DFT results

With HSE06, we obtain for β-beryllium monoxide a calculated minimum vertical band gap of 9.142 eV. As measured, BeO (wurtzite, P63mc) has a band gap of 10.6 eV.